| formula | space group | system | method | remark | result | experimental value |
|---|---|---|---|---|---|---|
| Nb(111) | Im-3m, No. 229 | film 7.5 angstroms in thickness | LDA | - | average nearest-neighbor distance 2.652 Å; slab thickness between the outermost nuclei 5.938 Å; smallest interatomic separation 2.562 Å | - |
| HfSnS4 | Pc | - | GGA-PBEsol | - | min. optical phonon freq. at Γ (imag. as negative) 67.91 cm^-1 | - |
| Ge4S2SeTe | - | neutral Ge-on-Te antisite (GeTe) in a sheet, 32-atom supercell, referenced to the pure elements | PBE+rVV10L | doubtful: it includes the strain energy of another functional's geometry | formation energy 1.63 eV | - |
| NbSe2 | R-3m, No. 166 | - | optB88-vdW | - | D(E) averaged from about 0.2 eV below to about 0.2 eV above EF 0.674 states/eV per atom; average vF 4.002 10⁵ m/s | - |
| WTiO4(010) | Cmmm, No. 65 | film 13.7 angstroms in thickness | optB88-vdW | - | surface energy σ 1.08 J/m² | - |
| ZrPtSi2(010) | Pmc21, No. 26 | film 20.8 angstroms in thickness | GGA-PBE | - | vacuum work function 3.02 eV | - |
| HfTaSe3Te | Pm, No. 6 | Cl replacing Se (ClSe) (site 4 of 6), 1 in every 12 substituted | r²SCAN+D3(BJ) | - | cell length a 6.333 Å; cell parameter along the b axis 3.643 Å; cell length c 12.76 Å; mean distance between the dopant and its 3 nearest neighbours 2.635 Å; change in average atomic volume -0.347 % | - |
| ZrTi2NbB8 | Cmmm, No. 65 | - | PET-OMat-S (machine-learned potential) | - | volume 9.2 Å^3/atom | - |
| Ge2SiN4 | Cc, No. 9 | neutral missing N atom (VN) (site 2 of 4), calculated in a cell of 28 atoms | r²SCAN+D3(BJ) | - | total spin moment ms of the cell 1 μB; maximum spin magnetic moment on a single atom 0.096 μB | - |
| NiCu5 | C2/m, No. 12 | - | GGA-PBE | - | volume 11.8 Å^3/atom | - |
| CuIn2Al3O8 | P1, No. 1 | Ga replacing In (GaIn) (site 2 of 2), 1 in every 4 substituted | GGA-PBE | doubtful | D(E) averaged from about 0.4 eV below to about 0.4 eV above EF 0.037 states/eV per atom | - |
| W4Cr | R-3m | (0001) surface, 13.5 Å film | GGA-PBE | - | vacuum work function 4.17 eV | - |
| In3Ga3Sb2As4 | Cm | - | PET-MAD-S 1.6 (machine-learned potential) | - | E_f -0.31 eV per atom | - |
| chalcopyrite AgGaS2 | - | - | rev-vdW-DF2 | doubtful: it includes the strain energy of another functional's geometry | E_f -0.58 eV per atom | formation enthalpy -302.8 kJ/mol (298 K, EMF) |
| monoclinic ZrO2 | P21/c | - | GGA-PBEsol | - | volume 11.6 Å^3/atom | volume 11.88 Å³/atom (diffraction) |
| GeSiO4(100) | Cmmm, No. 65 | film 9.1 angstroms in thickness | SCAN | - | CBM depth below vacuum 4.96 eV | - |